DFT results

NbZr2HfN4 (I-4m2, tetragonal) by SevenNet-l3i5 (machine-learned potential) => formation energy -1.55 eV atom⁻¹
ordered Ti0.5Zr0.5C (I4_1/amd, tetragonal) by WC (remark: doubtful: it includes the strain energy of another functional's geometry) => formation energy -0.86 eV atom⁻¹
Ga2La (P6/mmm, hexagonal) by MACE-MPA-0 (machine-learned potential) => formation energy -0.72 eV atom⁻¹ [measured: formation enthalpy -207 kJ/mol (298.15 K, liquid gallium solution calorimetry)]
Rb6TeSe2 (Immm) by DFT-PBEsol => formation energy -1.03 eV atom⁻¹
Ti2RuC2N (P-3m1, trigonal) by DFT (LDA) (remark: doubtful: it includes the strain energy of another functional's geometry) => formation energy -0.75 eV atom⁻¹
vacancy-ordered double perovskite cesium tellurium chloride by DFT-PBEsol => formation energy -1.39 eV atom⁻¹
NbTi2CN2 (P3m1, trigonal) by WC (remark: doubtful: it includes the strain energy of another functional's geometry) => formation energy -1.60 eV atom⁻¹
CuAu-ordered InGaP2 (P-4m2) by DFT-PBEsol => formation energy -0.28 eV atom⁻¹
LiNa2 (I4/mcm, tetragonal) by PBEsol+D3(BJ) => formation energy 0.06 eV atom⁻¹
MoSiC2 (P-4m2, tetragonal) by DFT-r2SCAN => formation energy 0.20 eV atom⁻¹
ordered Hf0.5Zr0.5C (R-3m, rhombohedral) by DFT-r2SCAN => formation energy -1.10 eV atom⁻¹
MoNbZrC2 (R3m, rhombohedral) by DFT-PBEsol => formation energy -0.56 eV atom⁻¹